Task: estimate the PBEsol result for Ga2SeTe2 (Imm2) (remark: doubtful).
Answer: static relative permittivity 13.7

Task: estimate the PBEsol result for In3Al2N3P2 (R3m, No. 160) (on the lattice of Ga3Al2N3P2).
Answer: DOS within ~0.2 eV of E_F 0.093 states/eV per atom

Measurements on BaMoO4 (scheelite, I41/a) find an optical gap of 4.3 eV (powder, solid-state synthesis at 900 C, crystallite size 154 nm, UV-Vis absorption).
Task: estimate the HSE06 result for BaMoO4 (Cmcm, No. 63).
Answer: calculated smallest valence-to-conduction band gap at the same k-point 5.519 eV

Task: estimate the HSE06 result for Rb2AuCl (R-3m, No. 166).
Answer: calculated smallest valence-to-conduction band gap at the same k-point 3.568 eV

Q: What does MACE-MPA-0 (machine-learned potential) give for Ti2Si3C5 (P3m1)?
A: The min. optical phonon freq. at Γ (imag. as negative) is 100.5 1/cm.

Q: What does HSE06 give for YRhAuCu (Pmmm, No. 47)?
A: The DOS within ~0.2 eV of E_F is 0.092 states/eV per atom.

Task: estimate the r2SCAN+SOC result for CsRbCa2Sb2 (P4mm).
Answer: calculated smallest valence-to-conduction band gap at the same k-point 1.986 eV

Task: estimate the HSE06 result for Rb2AsCl5 (I4mm).
Answer: calculated smallest valence-to-conduction band gap at the same k-point 4.367 eV

Measurements on unstrained ScAuGe (P63mc) find a volume of 18.34 Å³/atom (diffraction).
Task: estimate the MS-PBEl result for ScAuGe (P63mc, No. 186) (-0.5% uniaxial strain along [11-20]).
Answer: volume 18.7 Å³ per atom

Q: What does r²SCAN give for Hf2Si3C5 (Imm2, No. 44)?
A: The enthalpy of formation is -0.25 eV atom⁻¹.

Q: What does MS-B86bl give for CaMgS2O8 (P-3m1)?
A: The enthalpy of formation is -1.97 eV atom⁻¹.

Task: estimate the LDA result for ZrNbSi2 (P21/m, No. 11) (remark: doubtful: it includes the strain energy of another functional's geometry).
Answer: enthalpy of formation -0.80 eV atom⁻¹

Task: estimate the optB88-vdW result for FrTlInCl3 (Cmmm) (remark: doubtful: it includes the strain energy of another functional's geometry).
Answer: alloy formation enthalpy from the I4/mmm parent compounds FrTl2Cl3 and FrIn2Cl3 -0.192 meV/atom

Task: estimate the PBEsol result for ordered SnSe0.5Te0.5 (Pmm2, No. 25).
Answer: enthalpy of formation -0.34 eV atom⁻¹

Task: estimate the PBEsol result for ZnSeF (C2, No. 5) (+2.4% biaxial strain in the (001) plane, other dimensions held) (remark: without LO-TO splitting).
Answer: highest optical phonon frequency at Γ 491 1/cm

Task: estimate the PET-OMat-S+D3(BJ) (machine-learned potential) result for ScAgSe2 (R3m, No. 160) (+1.5% uniaxial strain along [0001]).
Answer: volume 23.2 Å³ per atom